Task: estimate the r2SCAN result for K5NaO2Po (P4/mmm, No. 123) (remark: doubtful).
Answer: total (electronic + ionic) dielectric constant 7.1

Q: What does PBEsol give for MgV2O6 (C2/m, No. 12) (ε_biax = -1.6% in the (001) plane) (remark: doubtful: this method may have relaxed the cell to another structure than the given one)?
A: The total (electronic + ionic) dielectric constant is 11.2.

Q: What does r2SCAN give for BaB2HfO6 (R-3c, No. 167)?
A: The total (electronic + ionic) dielectric constant is 11.8.

Task: estimate the r2SCAN result for Al3Ga5C2O8 (P1, No. 1).
Answer: total (electronic + ionic) dielectric constant 6.8

Task: estimate the PBEsol result for RbScTe2 (P63/mmc) (+1.6% biaxial strain in the (0001) plane, other dimensions held).
Answer: total (electronic + ionic) dielectric constant 16.5

Q: What does r2SCAN give for Be2Cd2SeTe3 (Amm2)?
A: The total (electronic + ionic) dielectric constant is 10.3.

Q: What does PBEsol give for Cd2Be2S3Se (Amm2, No. 38)?
A: The total (electronic + ionic) dielectric constant is 9.5.

Q: What does AM05 give for NiAs-type MgTe (P63/mmc, No. 194) (ε_biax = +1% in the (0001) plane)?
A: The total (electronic + ionic) dielectric constant is 19.7.
Experimentally, unstrained MgTe (β, wurtzite, P63mc) has a static permittivity of 6.1.

Task: estimate the PBEsol result for γ-Y2Si2O7.
Answer: total (electronic + ionic) dielectric constant 9.8

Task: estimate the PBEsol result for CaSiTeO6 (P-6c2, No. 188) (uniaxial [0001] strain of +3%).
Answer: total (electronic + ionic) dielectric constant 9.9

Q: What does PBEsol give for Zn2GeO4 (Imma, No. 74) (remark: doubtful)?
A: The total (electronic + ionic) dielectric constant is 13.0.
When Zn2GeO4 (R-3) is measured, the static permittivity is 7.02 (polycrystal, infrared dispersion analysis).

Task: estimate the PBEsol result for Th4N4ClF3 (Cm).
Answer: total (electronic + ionic) dielectric constant 14.9

Task: estimate the r2SCAN result for Mg2CdZnSe4 (P-4m2, No. 115) (ε_biax = +2% in the (110) plane).
Answer: total (electronic + ionic) dielectric constant 8.3

Task: estimate the PBEsol result for KInW2O8 (P-3m1, No. 164).
Answer: total (electronic + ionic) dielectric constant 6.9

Task: estimate the PBEsol result for SrCaNCl (P-6m2, No. 187).
Answer: total (electronic + ionic) dielectric constant 14.6

Q: What does r2SCAN give for ZnHfO3 (R3c) (remark: doubtful: two programs disagree under PBEsol)?
A: The total (electronic + ionic) dielectric constant is 27.9.